Boltzmann equation in PET-OMat, on a structure that the potential relaxed and DFT didn't run on ZnNiPtO4 [Imma], temperature: 300, grain: 50 finished: relative coherence contribution to the lattice thermal conductivity at 300 K (BTE, machine-learned potential) = 0.75 %, relative weight of the four-phonon channel in the scattering of phonons that carry heat, from MLIP-based Boltzmann transport at 300 K = 6.9 %, cutoff MFP giving half of the total lattice thermal conductivity at 300 K by the BTE with a machine-learned force field = 161.9 nm, lattice thermal conductivity κ_a at 300 K (Boltzmann transport, ML potential) = 39.03 W/(m K), lattice contribution to the thermal conductivity along b at 300 K (Boltzmann transport, ML interatomic potential) = 20.40 W/(m K), MLIP-based BTE lattice thermal conductivity along c at 300 K = 25.83 W/(m K)
Boltzmann equation in PET-MAD, on a structure that the potential relaxed and DFT didn't run on NaGa2ON [R3m, No. 160], temperature: 300 finished: relative coherence contribution to the lattice thermal conductivity at 300 K (BTE, machine-learned potential) = 2.17 %, relative weight of the four-phonon channel in the scattering of phonons that carry heat, from MLIP-based Boltzmann transport at 300 K = 10.1 %, cutoff MFP giving half of the total lattice thermal conductivity at 300 K by the BTE with a machine-learned force field = 14.1 nm, lattice thermal conductivity κ_a at 300 K (Boltzmann transport, ML potential) = 9.13 W/(m K), lattice contribution to the thermal conductivity along b at 300 K (Boltzmann transport, ML interatomic potential) = 9.13 W/(m K), MLIP-based BTE lattice thermal conductivity along c at 300 K = 3.16 W/(m K)
Boltzmann equation in PET-OMat, on a structure that the potential relaxed and DFT didn't run on Ce2O2Se [P-3m1, No. 164], temperature: 300 finished: relative coherence contribution to the lattice thermal conductivity at 300 K (BTE, machine-learned potential) = 1.34 %, relative weight of the four-phonon channel in the scattering of phonons that carry heat, from MLIP-based Boltzmann transport at 300 K = 5.1 %, cutoff MFP giving half of the total lattice thermal conductivity at 300 K by the BTE with a machine-learned force field = 37.2 nm, lattice thermal conductivity κ_a at 300 K (Boltzmann transport, ML potential) = 6.54 W/(m K), lattice contribution to the thermal conductivity along b at 300 K (Boltzmann transport, ML interatomic potential) = 6.54 W/(m K), MLIP-based BTE lattice thermal conductivity along c at 300 K = 6.01 W/(m K)
Boltzmann equation in PET-MAD, on a structure that the potential relaxed and DFT didn't run on ordered InAs0.5P0.5 [P-4m2, No. 115], temperature: 300 finished: relative coherence contribution to the lattice thermal conductivity at 300 K (BTE, machine-learned potential) = 0.10 %, relative weight of the four-phonon channel in the scattering of phonons that carry heat, from MLIP-based Boltzmann transport at 300 K = 21.7 %, cutoff MFP giving half of the total lattice thermal conductivity at 300 K by the BTE with a machine-learned force field = 895.9 nm, lattice thermal conductivity κ_a at 300 K (Boltzmann transport, ML potential) = 38.37 W/(m K), lattice contribution to the thermal conductivity along b at 300 K (Boltzmann transport, ML interatomic potential) = 38.37 W/(m K), MLIP-based BTE lattice thermal conductivity along c at 300 K = 34.81 W/(m K)
Boltzmann equation in PET-OMat, on a structure that the potential relaxed and DFT didn't run on Cu3MoO6 [Pa-3], temperature: 300 finished: relative coherence contribution to the lattice thermal conductivity at 300 K (BTE, machine-learned potential) = 26.52 %, relative weight of the four-phonon channel in the scattering of phonons that carry heat, from MLIP-based Boltzmann transport at 300 K = 10.6 %, cutoff MFP giving half of the total lattice thermal conductivity at 300 K by the BTE with a machine-learned force field = 49.3 nm, lattice thermal conductivity κ_a at 300 K (Boltzmann transport, ML potential) = 1.87 W/(m K), lattice contribution to the thermal conductivity along b at 300 K (Boltzmann transport, ML interatomic potential) = 1.87 W/(m K), MLIP-based BTE lattice thermal conductivity along c at 300 K = 1.87 W/(m K)
Boltzmann equation in PET-MAD, on a structure that the potential relaxed and DFT didn't run on garnet-type Li3Y3Te2O12, temperature: 300 finished: relative coherence contribution to the lattice thermal conductivity at 300 K (BTE, machine-learned potential) = 11.52 %, relative weight of the four-phonon channel in the scattering of phonons that carry heat, from MLIP-based Boltzmann transport at 300 K = 2.4 %, cutoff MFP giving half of the total lattice thermal conductivity at 300 K by the BTE with a machine-learned force field = 107.5 nm, lattice thermal conductivity κ_a at 300 K (Boltzmann transport, ML potential) = 7.41 W/(m K), lattice contribution to the thermal conductivity along b at 300 K (Boltzmann transport, ML interatomic potential) = 7.41 W/(m K), MLIP-based BTE lattice thermal conductivity along c at 300 K = 7.41 W/(m K)
Boltzmann equation in PET-MAD, on a structure that the potential relaxed and DFT didn't run on Y2O2Se [P-3m1, No. 164], temperature: 300 finished: relative coherence contribution to the lattice thermal conductivity at 300 K (BTE, machine-learned potential) = 1.05 %, relative weight of the four-phonon channel in the scattering of phonons that carry heat, from MLIP-based Boltzmann transport at 300 K = 5.1 %, cutoff MFP giving half of the total lattice thermal conductivity at 300 K by the BTE with a machine-learned force field = 32.7 nm, lattice thermal conductivity κ_a at 300 K (Boltzmann transport, ML potential) = 13.53 W/(m K), lattice contribution to the thermal conductivity along b at 300 K (Boltzmann transport, ML interatomic potential) = 13.53 W/(m K), MLIP-based BTE lattice thermal conductivity along c at 300 K = 11.39 W/(m K)
Boltzmann equation in PET-MAD, on a structure that the potential relaxed and DFT didn't run on zinc gallium telluride ZnGa2Te4 [I-4, No. 82], temperature: 300 finished: relative coherence contribution to the lattice thermal conductivity at 300 K (BTE, machine-learned potential) = 0.68 %, relative weight of the four-phonon channel in the scattering of phonons that carry heat, from MLIP-based Boltzmann transport at 300 K = 6.9 %, cutoff MFP giving half of the total lattice thermal conductivity at 300 K by the BTE with a machine-learned force field = 104.2 nm, lattice thermal conductivity κ_a at 300 K (Boltzmann transport, ML potential) = 5.85 W/(m K), lattice contribution to the thermal conductivity along b at 300 K (Boltzmann transport, ML interatomic potential) = 5.85 W/(m K), MLIP-based BTE lattice thermal conductivity along c at 300 K = 6.64 W/(m K)
Boltzmann equation in PET-MAD, on a structure that the potential relaxed and DFT didn't run on beryllium tin telluride Be14SnTe16 [P-42m, No. 111], temperature: 300 finished: relative coherence contribution to the lattice thermal conductivity at 300 K (BTE, machine-learned potential) = 1.00 %, relative weight of the four-phonon channel in the scattering of phonons that carry heat, from MLIP-based Boltzmann transport at 300 K = 9.0 %, cutoff MFP giving half of the total lattice thermal conductivity at 300 K by the BTE with a machine-learned force field = 112.2 nm, lattice thermal conductivity κ_a at 300 K (Boltzmann transport, ML potential) = 18.61 W/(m K), lattice contribution to the thermal conductivity along b at 300 K (Boltzmann transport, ML interatomic potential) = 18.61 W/(m K), MLIP-based BTE lattice thermal conductivity along c at 300 K = 9.94 W/(m K)
Boltzmann equation in PET-OMat, on a structure that the potential relaxed and DFT didn't run on CrSnAsO6 [P312], temperature: 300 finished: relative coherence contribution to the lattice thermal conductivity at 300 K (BTE, machine-learned potential) = 1.04 %, relative weight of the four-phonon channel in the scattering of phonons that carry heat, from MLIP-based Boltzmann transport at 300 K = 2.4 %, cutoff MFP giving half of the total lattice thermal conductivity at 300 K by the BTE with a machine-learned force field = 85.9 nm, lattice thermal conductivity κ_a at 300 K (Boltzmann transport, ML potential) = 22.65 W/(m K), lattice contribution to the thermal conductivity along b at 300 K (Boltzmann transport, ML interatomic potential) = 22.65 W/(m K), MLIP-based BTE lattice thermal conductivity along c at 300 K = 22.02 W/(m K)
Boltzmann equation in PET-MAD, on a structure that the potential relaxed and DFT didn't run on barium zinc hafnium oxide Ba7Zn6Hf4O21 [F-43m, No. 216], temperature: 300 finished: relative coherence contribution to the lattice thermal conductivity at 300 K (BTE, machine-learned potential) = 16.37 %, relative weight of the four-phonon channel in the scattering of phonons that carry heat, from MLIP-based Boltzmann transport at 300 K = 8.6 %, cutoff MFP giving half of the total lattice thermal conductivity at 300 K by the BTE with a machine-learned force field = 63.4 nm, lattice thermal conductivity κ_a at 300 K (Boltzmann transport, ML potential) = 2.60 W/(m K), lattice contribution to the thermal conductivity along b at 300 K (Boltzmann transport, ML interatomic potential) = 2.60 W/(m K), MLIP-based BTE lattice thermal conductivity along c at 300 K = 2.60 W/(m K)
Boltzmann equation in PET-MAD, on a structure that the potential relaxed and DFT didn't run on copper palladium oxide CuPdO2 [Pmmm, No. 47], temperature: 300 finished: relative coherence contribution to the lattice thermal conductivity at 300 K (BTE, machine-learned potential) = 0.29 %, relative weight of the four-phonon channel in the scattering of phonons that carry heat, from MLIP-based Boltzmann transport at 300 K = 8.0 %, cutoff MFP giving half of the total lattice thermal conductivity at 300 K by the BTE with a machine-learned force field = 70.8 nm, lattice thermal conductivity κ_a at 300 K (Boltzmann transport, ML potential) = 31.72 W/(m K), lattice contribution to the thermal conductivity along b at 300 K (Boltzmann transport, ML interatomic potential) = 58.35 W/(m K), MLIP-based BTE lattice thermal conductivity along c at 300 K = 34.76 W/(m K)
Boltzmann equation in PET-MAD, on a structure that the potential relaxed and DFT didn't run on AgZn2InSn2Te8 [P-4], temperature: 300 finished: relative coherence contribution to the lattice thermal conductivity at 300 K (BTE, machine-learned potential) = 3.22 %, relative weight of the four-phonon channel in the scattering of phonons that carry heat, from MLIP-based Boltzmann transport at 300 K = 11.7 %, cutoff MFP giving half of the total lattice thermal conductivity at 300 K by the BTE with a machine-learned force field = 66.5 nm, lattice thermal conductivity κ_a at 300 K (Boltzmann transport, ML potential) = 1.86 W/(m K), lattice contribution to the thermal conductivity along b at 300 K (Boltzmann transport, ML interatomic potential) = 1.86 W/(m K), MLIP-based BTE lattice thermal conductivity along c at 300 K = 2.23 W/(m K)
Boltzmann equation in PET-MAD, on a structure that the potential relaxed and DFT didn't run on bismuth selenide Bi2Se3 [R-3m, No. 166], temperature: 300, grain: 50 finished: relative coherence contribution to the lattice thermal conductivity at 300 K (BTE, machine-learned potential) = 8.05 %, relative weight of the four-phonon channel in the scattering of phonons that carry heat, from MLIP-based Boltzmann transport at 300 K = 8.3 %, cutoff MFP giving half of the total lattice thermal conductivity at 300 K by the BTE with a machine-learned force field = 26.6 nm, lattice thermal conductivity κ_a at 300 K (Boltzmann transport, ML potential) = 2.39 W/(m K), lattice contribution to the thermal conductivity along b at 300 K (Boltzmann transport, ML interatomic potential) = 2.39 W/(m K), MLIP-based BTE lattice thermal conductivity along c at 300 K = 0.77 W/(m K) [measured: thermal conductivity = 2.39 W/(m K) (in the basal plane, 300 K, less the electrons' part, lattice part), thermal conductivity = 2.4 W/(m K) (tetradymite, 300 K)]
Boltzmann equation in PET-MAD, on a structure that the potential relaxed and DFT didn't run on NaCu3Ge2O6 [C2/m], temperature: 300 finished: relative coherence contribution to the lattice thermal conductivity at 300 K (BTE, machine-learned potential) = 2.00 %, relative weight of the four-phonon channel in the scattering of phonons that carry heat, from MLIP-based Boltzmann transport at 300 K = 10.0 %, cutoff MFP giving half of the total lattice thermal conductivity at 300 K by the BTE with a machine-learned force field = 70.1 nm, lattice thermal conductivity κ_a at 300 K (Boltzmann transport, ML potential) = 11.44 W/(m K), lattice contribution to the thermal conductivity along b at 300 K (Boltzmann transport, ML interatomic potential) = 12.85 W/(m K), MLIP-based BTE lattice thermal conductivity along c at 300 K = 22.68 W/(m K)
Boltzmann equation in PET-MAD, on a structure that the potential relaxed and DFT didn't run on K5CaCu5O6 [C2/m], temperature: 300 finished: relative coherence contribution to the lattice thermal conductivity at 300 K (BTE, machine-learned potential) = 16.71 %, relative weight of the four-phonon channel in the scattering of phonons that carry heat, from MLIP-based Boltzmann transport at 300 K = 6.8 %, cutoff MFP giving half of the total lattice thermal conductivity at 300 K by the BTE with a machine-learned force field = 20.5 nm, lattice thermal conductivity κ_a at 300 K (Boltzmann transport, ML potential) = 1.49 W/(m K), lattice contribution to the thermal conductivity along b at 300 K (Boltzmann transport, ML interatomic potential) = 1.82 W/(m K), MLIP-based BTE lattice thermal conductivity along c at 300 K = 2.15 W/(m K)
Boltzmann equation in PET-MAD, on a structure that the potential relaxed and DFT didn't run on cadmium gallium oxide CdGa2O4 [Fd-3m, No. 227], temperature: 300 finished: relative coherence contribution to the lattice thermal conductivity at 300 K (BTE, machine-learned potential) = 7.00 %, relative weight of the four-phonon channel in the scattering of phonons that carry heat, from MLIP-based Boltzmann transport at 300 K = 4.0 %, cutoff MFP giving half of the total lattice thermal conductivity at 300 K by the BTE with a machine-learned force field = 54.4 nm, lattice thermal conductivity κ_a at 300 K (Boltzmann transport, ML potential) = 10.27 W/(m K), lattice contribution to the thermal conductivity along b at 300 K (Boltzmann transport, ML interatomic potential) = 10.27 W/(m K), MLIP-based BTE lattice thermal conductivity along c at 300 K = 10.27 W/(m K)
Boltzmann equation in PET-MAD, on a structure that the potential relaxed and DFT didn't run on intermetallic ZrTiRu4Sn2 [P4/mmm, No. 123], temperature: 300 finished: relative coherence contribution to the lattice thermal conductivity at 300 K (BTE, machine-learned potential) = 1.00 %, relative weight of the four-phonon channel in the scattering of phonons that carry heat, from MLIP-based Boltzmann transport at 300 K = 5.0 %, cutoff MFP giving half of the total lattice thermal conductivity at 300 K by the BTE with a machine-learned force field = 42.3 nm, lattice thermal conductivity κ_a at 300 K (Boltzmann transport, ML potential) = 21.02 W/(m K), lattice contribution to the thermal conductivity along b at 300 K (Boltzmann transport, ML interatomic potential) = 21.02 W/(m K), MLIP-based BTE lattice thermal conductivity along c at 300 K = 19.99 W/(m K)
Boltzmann equation in PET-MAD, on a structure that the potential relaxed and DFT didn't run on GaIrTeO6 [P42nm, No. 102], temperature: 300 finished: relative coherence contribution to the lattice thermal conductivity at 300 K (BTE, machine-learned potential) = 2.23 %, relative weight of the four-phonon channel in the scattering of phonons that carry heat, from MLIP-based Boltzmann transport at 300 K = 5.4 %, cutoff MFP giving half of the total lattice thermal conductivity at 300 K by the BTE with a machine-learned force field = 53.6 nm, lattice thermal conductivity κ_a at 300 K (Boltzmann transport, ML potential) = 15.36 W/(m K), lattice contribution to the thermal conductivity along b at 300 K (Boltzmann transport, ML interatomic potential) = 15.36 W/(m K), MLIP-based BTE lattice thermal conductivity along c at 300 K = 17.93 W/(m K)
Boltzmann equation in PET-MAD, on a structure that the potential relaxed and DFT didn't run on sodium tungsten oxide Na4WO5 [P41, No. 76], temperature: 300 finished: relative coherence contribution to the lattice thermal conductivity at 300 K (BTE, machine-learned potential) = 23.69 %, relative weight of the four-phonon channel in the scattering of phonons that carry heat, from MLIP-based Boltzmann transport at 300 K = 6.4 %, cutoff MFP giving half of the total lattice thermal conductivity at 300 K by the BTE with a machine-learned force field = 48.9 nm, lattice thermal conductivity κ_a at 300 K (Boltzmann transport, ML potential) = 2.08 W/(m K), lattice contribution to the thermal conductivity along b at 300 K (Boltzmann transport, ML interatomic potential) = 2.08 W/(m K), MLIP-based BTE lattice thermal conductivity along c at 300 K = 2.75 W/(m K)
Boltzmann equation in PET-MAD, on a structure that the potential relaxed and DFT didn't run on ordered MgSe0.5S0.5 [P3m1, No. 156], temperature: 300 finished: relative coherence contribution to the lattice thermal conductivity at 300 K (BTE, machine-learned potential) = 0.29 %, relative weight of the four-phonon channel in the scattering of phonons that carry heat, from MLIP-based Boltzmann transport at 300 K = 11.4 %, cutoff MFP giving half of the total lattice thermal conductivity at 300 K by the BTE with a machine-learned force field = 73.8 nm, lattice thermal conductivity κ_a at 300 K (Boltzmann transport, ML potential) = 21.67 W/(m K), lattice contribution to the thermal conductivity along b at 300 K (Boltzmann transport, ML interatomic potential) = 21.67 W/(m K), MLIP-based BTE lattice thermal conductivity along c at 300 K = 15.53 W/(m K)
Boltzmann equation in PET-OMat, on a structure that the potential relaxed and DFT didn't run on potassium vanadium oxide K3V5O14 [P-1, No. 2], temperature: 300 finished: relative coherence contribution to the lattice thermal conductivity at 300 K (BTE, machine-learned potential) = 38.40 %, relative weight of the four-phonon channel in the scattering of phonons that carry heat, from MLIP-based Boltzmann transport at 300 K = 9.5 %, cutoff MFP giving half of the total lattice thermal conductivity at 300 K by the BTE with a machine-learned force field = 12.0 nm, lattice thermal conductivity κ_a at 300 K (Boltzmann transport, ML potential) = 0.54 W/(m K), lattice contribution to the thermal conductivity along b at 300 K (Boltzmann transport, ML interatomic potential) = 0.63 W/(m K), MLIP-based BTE lattice thermal conductivity along c at 300 K = 0.62 W/(m K)
Boltzmann equation in PET-MAD, on a structure that the potential relaxed and DFT didn't run on La2MgO2S2 [R-3m], temperature: 300 finished: relative coherence contribution to the lattice thermal conductivity at 300 K (BTE, machine-learned potential) = 3.69 %, relative weight of the four-phonon channel in the scattering of phonons that carry heat, from MLIP-based Boltzmann transport at 300 K = 8.0 %, cutoff MFP giving half of the total lattice thermal conductivity at 300 K by the BTE with a machine-learned force field = 14.0 nm, lattice thermal conductivity κ_a at 300 K (Boltzmann transport, ML potential) = 5.70 W/(m K), lattice contribution to the thermal conductivity along b at 300 K (Boltzmann transport, ML interatomic potential) = 5.70 W/(m K), MLIP-based BTE lattice thermal conductivity along c at 300 K = 2.37 W/(m K)
Boltzmann equation in PET-MAD, on a structure that the potential relaxed and DFT didn't run on hafnium oxide HfO2 [I41/amd, No. 141], temperature: 300, grain: 20 finished: relative coherence contribution to the lattice thermal conductivity at 300 K (BTE, machine-learned potential) = 2.33 %, relative weight of the four-phonon channel in the scattering of phonons that carry heat, from MLIP-based Boltzmann transport at 300 K = 9.2 %, cutoff MFP giving half of the total lattice thermal conductivity at 300 K by the BTE with a machine-learned force field = 29.8 nm, lattice thermal conductivity κ_a at 300 K (Boltzmann transport, ML potential) = 16.26 W/(m K), lattice contribution to the thermal conductivity along b at 300 K (Boltzmann transport, ML interatomic potential) = 16.26 W/(m K), MLIP-based BTE lattice thermal conductivity along c at 300 K = 7.81 W/(m K) [measured: HfO2 (monoclinic, P21/c): thermal conductivity = 1.67 W/(m K) (311 K); HfO2 (phase not stated): thermal conductivity = 1.14 W/(m K) (298 to 698 K)]